MACE-MPA-0 (machine-learned potential) run on LiSc2TaO6 in R3, +2.25% biaxial strain in the (0001) plane finished: volume = 12.3 Å³ per atom
r2SCAN run on ScRhNiHg in No. 216 finished: volume = 15.8 Å³ per atom
SevenNet-0 (machine-learned potential) run on InSbF6 in C2/m finished: volume = 19.5 Å³ per atom
HISS run on Rh₃Zn in No. 47 finished: volume = 13.5 Å³ per atom
SG4 run on Pd₂AuAl in No. 123 finished: volume = 14.8 Å³ per atom
r2SCAN+SOC run on NbSi₂C₃ in No. 186 finished: volume = 11.6 Å³ per atom
PET-OMAD-S (machine-learned potential) run on ZrPdSn in No. 186 finished: volume = 19.6 Å³ per atom; vs measured: ZrPdSn (F-43m): volume = 21.05 Å³/atom (diffraction)
PBEsol run on CuBS₂ in No. 122 finished: volume = 13.8 Å³ per atom